cubic LiScAuGa (space group F-43m, cubic) / GGA-PBEsol / theoretical E_g^dir: 1.189 eV
La2AgPt5Al4 (space group Cmmm) / r²SCAN / volume per atom: 18.5 A^3/atom
triclinic CsSeO4 (space group P-1, triclinic) / MACE-MPA-0 (machine-learned potential) / K_0: 11 GPa
rhombohedral LiAuH2 (space group R-3m, rhombohedral), uniaxial [11-20] strain of -3% / PBEsol+D3 / E_strain: 1.828 meV per atom / uniaxial normal stress (compression negative): -2.121 GPa
cubic LaAu4Pd (space group F-43m, cubic) / PET-MAD-S 1.6 (machine-learned potential) / E_form: -0.51 eV per atom
tetragonal Zr2PdSb3 (space group P-4m2, tetragonal), (001) in-plane biaxial strain of +3% / GGA-PBEsol (remark: without LO-TO splitting) / ω_max(Γ): 191 cm-1
Zn2Pb3Te5 (space group I-4m2), on the lattice of Zn2Hg3Te5 / PET-OMAD-S+D3(BJ) (machine-learned potential) / lowest zone-centre optic mode frequency (negative when imaginary): -54.98 cm-1
orthorhombic TiTaMoAl (space group Pmmm, orthorhombic) / GGA-PBEsol (remark: doubtful: it relaxed to a cell whose proportions differ from the given one's by over 8%; without LO-TO splitting) / ω_max(Γ): 363 cm-1
tetragonal Zr3CuZn2 (space group P4/mmm, tetragonal) / HSE / K_0: 112 GPa
tetragonal InGa2AlSb4 (space group I-4, tetragonal) / DD-RSH-CAM / theoretical E_g^dir: 0.849 eV
orthorhombic Ta2Nb2AsN3 (space group Pmm2, orthorhombic), (001) in-plane biaxial strain of -1.6% / GGA-PBEsol / volume per atom: 11.9 A^3/atom
trigonal TaMoSe2Te2 (space group P3m1, trigonal) / HSE / DOS within ~0.2 eV of E_F: 0.377 states/eV per atom
rhombohedral BiTlF6 (space group R-3, rhombohedral) / SevenNet-l3i5 (machine-learned potential) / E_form: -2.17 eV per atom
GaAl4As5 (space group I-4m2) / r²SCAN / orientationally averaged effective hole mass (harmonic average): 0.241 m_e
rhombohedral Ca2LaNbO6 (space group R3, rhombohedral) / AM05 / theoretical E_gap: 3.72 eV
monoclinic diindium pentatelluride (space group C2/m, monoclinic), uniaxial [010] strain of +1.5% / DFT-LDA / E_strain: 1.076 meV per atom / uniaxial normal stress (compression negative): 0.713 GPa
tetragonal Hf2TaNbGe2 (space group P-4m2, tetragonal) / HISS+SOC / DOS within ~0.2 eV of E_F: 0.270 states/eV per atom
monoclinic CdGa2Se2Te2 (space group C2, monoclinic), at the lattice parameters of MgGa2Se2Te2 / HSE / theoretical E_g^dir: 1.946 eV
HgGaAlS3Se (space group P1) / r²SCAN / volume per atom: 23.6 A^3/atom
Ag2InGaSe4 (space group I-42m) / r²SCAN / volume per atom: 26.4 A^3/atom
sphalerite (zinc sulfide), (111) in-plane biaxial strain of -1% / HSE / theoretical E_g^dir: 3.419 eV; vs experiment: unstrained ZnS (cubic, F-43m): band gap 3.8 eV (single crystal)
trigonal Ir2In3 (space group P-3m1, trigonal) / optB88-vdW / volume per atom: 20.0 A^3/atom
cubic VMnGa2 (space group F-43m, cubic) / rSCAN (remark: doubtful: a missing or small moment may come from starting with too little spin, or none) / E_form: 0.08 eV per atom
tetragonal FePt2Pd (space group P4/mmm, tetragonal) / GGA-PBEsol (remark: not the ground state) / DOS within ~0.2 eV of E_F: 0.963 states/eV per atom / average v_F: 4.241 10⁵ m/s / spin polarization around the Fermi energy: 2.88 % / G_Hill: 89.97 GPa / polycrystalline Young's modulus (Hill): 238.9 GPa / C11: 423.5 GPa
tetragonal NbSbP2O10 (space group P4mm, tetragonal), (001) in-plane biaxial strain of +0.8% / r²SCAN / perpendicular strain ε_⊥ along the (001) normal: -0.378 %
RhAl3 (space group P63/mmc) / MS-B86bl / DOS within ~0.2 eV of E_F: 0.208 states/eV per atom
tetragonal Ga2Se2Te (space group I4_1md, tetragonal), (110) in-plane biaxial strain of -4.5% / HSE / theoretical E_g^dir: 2.379 eV / E_strain: 17.47 meV per atom / average in-plane stress (tensile positive): -2.264 GPa
orthorhombic MoW2Co (space group Ama2, orthorhombic) / HSE12s / theoretical E_gap: 0.00 eV
tetragonal Rb2Ba2BiSb (space group P-4m2, tetragonal), at the lattice parameters of K2Ba2BiSb / PBE0 / theoretical E_gap: 2.00 eV
NaSbSSe (space group R3m) / HSE / theoretical E_g^dir: 1.621 eV
hexagonal LuIr (space group P6_3/mmc, hexagonal), uniaxial [0001] strain of -2.4% / r2SCAN+D3(BJ)+SOC / volume per atom: 21.3 A^3/atom; vs experiment: unstrained LuIr (Pm-3m): volume 18.46 Å³/atom (diffraction)
Zn4Hg3S6Se (space group R3m), at 1 GPa / HSE / theoretical E_g^dir: 0.836 eV